r²SCAN+rVV10 run on orthorhombic Fe₂CoNi [Pmmm, no. 47] finished: density of states within about 0.2 eV of the Fermi level = 0.785 states/eV per atom, mean Fermi velocity = 3.587 10⁵ m/s, spin polarisation near the Fermi level = -66.34 %, largest spin moment on one atom = 2.791 μB
PBE+D3(BJ) run on β-InSe, +0.8% (0001) biaxial strain finished: lowest optical phonon at the zone centre (negative if imaginary) = 12.59 cm⁻¹
DFT (PBE) run on α-quartz-type GaAsO₄ finished: lattice constant a = 5.101 Å, lattice constant c = 11.66 Å, density = 3.955 g/cm³, mean distance to the nearest neighbour = 1.748 Å; vs lab value: a = 4.986, c = 11.375 Å (173 K, diffraction), density = 4.2 g/cm³ (hexagonal, calculated from X-ray cell)
DFT (PBEsol) run on H₂FeO₂, atomically thin sheet, -0.5% equibiaxial in-plane strain (remark: without LO-TO splitting) finished: highest zone-center phonon = 3658 cm⁻¹
DFT (PBEsol) run on In3NPAs [Imm2], +6.75% shear strain between [010] and [001] finished: energy relative to the unstrained cell = 12.27 meV/atom, shear stress = 2.599 GPa
DFT (PBEsol) run on 2H-ZnS, uniaxial [112̄0] strain of +1.6% (remark: without LO-TO splitting) finished: highest zone-center phonon = 335 cm⁻¹; vs lab value: unstrained ZnS (F-43m): highest zone-centre phonon = 277 cm⁻¹ (Raman scattering at room temperature)
DFT-LDA run on trigonal Ti₂VCu₃ [P3m1, no. 156], at p = 6 GPa finished: lattice constant a = 2.538 Å, lattice constant c = 13.18 Å, density = 7.618 g/cm³, mean distance to the nearest neighbour = 2.521 Å, shortest distance from Ti to its first shell of neighbours = 2.538 Å, longest distance from Ti to its first shell of neighbours = 2.793 Å
DFT (PBEsol) run on KBr2Cl [P4/mmm] finished: formation energy = -1.08 eV per atom
LAK run on VBr₃, atomically thin sheet, +0.5% equibiaxial in-plane strain finished: electron affinity = 5.71 eV
DFT (PBE) run on Ir2PtNiGe4 [Pm] finished: formation energy = -0.38 eV per atom
DFT (PBEsol) run on trigonal MgSnO₂ [P3m1, no. 156] finished: density = 4.629 g/cm³, mean distance to the nearest neighbour = 2.071 Å, lattice constant a = 3.380 Å, lattice constant c = 12.69 Å, mean distance from the Sn site to its 4 nearest neighbours = 2.427 Å
PET-OMat-S (machine-learned potential) run on tetragonal Pb₂FeNbO₆ [P4/mmm, no. 123], +0.75% (100) biaxial strain finished: energy relative to the unstrained cell = 1.363 meV/atom, mean in-plane stress, positive in tension = 2.133 GPa
DFT (PBEsol) run on cubic AlF₃ [Pm3̄m, no. 221], +2% (001) biaxial strain finished: electron effective mass = 0.55 electron masses
DFT (PBE) run on trigonal LaSc₂Ga₃N₆ [P3m1, no. 156] finished: density of states within about 0.4 eV of the Fermi level = 0.110 states/eV per atom
r2SCAN meta-GGA run on GaAl2P2As [Imm2] finished: theoretical smallest direct gap = 1.937 eV
optB88-vdW run on rhombohedral Bi₂Sb₂SeTe₅ [R3m, no. 160] (remark: doubtful: the gap is so narrow that the bands may be crossed or inverted) finished: theoretical band gap = 0.08 eV
SevenNet-l3i5 (machine-learned potential) run on TiNiSi2 [P4/mmm], +1.5% biaxial strain in the (010) plane finished: volume = 13.1 Å³ per atom
DFT (PBEsol) run on rhombohedral GeSi₆C₇ [R3m, no. 160], in the unit cell of SnSi₆C₇ finished: mean distance to the nearest neighbour = 1.925 Å, mean distance from the Ge site to its 4 nearest neighbours = 1.972 Å
PBEsol+U run on tetragonal PbTiO₃ finished: volume = 12.4 Å³ per atom; vs lab value: volume = 12.67 Å³/atom (158 K, diffraction)
DFT-LDA run on Zn3S2Se [I-4m2], -1.5% biaxial strain in the (001) plane finished: electron effective mass = 0.14 electron masses
r2SCAN meta-GGA run on monoclinic SnGe₇Pb₄ [Cm, no. 8] (remark: doubtful: it includes the strain energy of another functional's geometry) finished: formation energy = 0.20 eV per atom
MACE-MPA-0+D3(BJ) (machine-learned potential) run on rhombohedral YSc₂InN₄ [R3m, no. 160] finished: volume = 12.4 Å³ per atom
GW (G₀W₀@PBE) run on ice VIII (H₂O), (001)-plane biaxial strain: +1%, cell clamped out of plane finished: theoretical band gap = 8.56 eV; vs lab value: unstrained H2O (ice, P63/mmc): optical gap = 7.4 eV (ultraviolet absorption edge)
DFT (PBEsol) run on rhombohedral LaNi₃ [R3̄m, no. 166], uniaxial [11̄00] strain of -2% finished: mean transverse strain = 0.748 %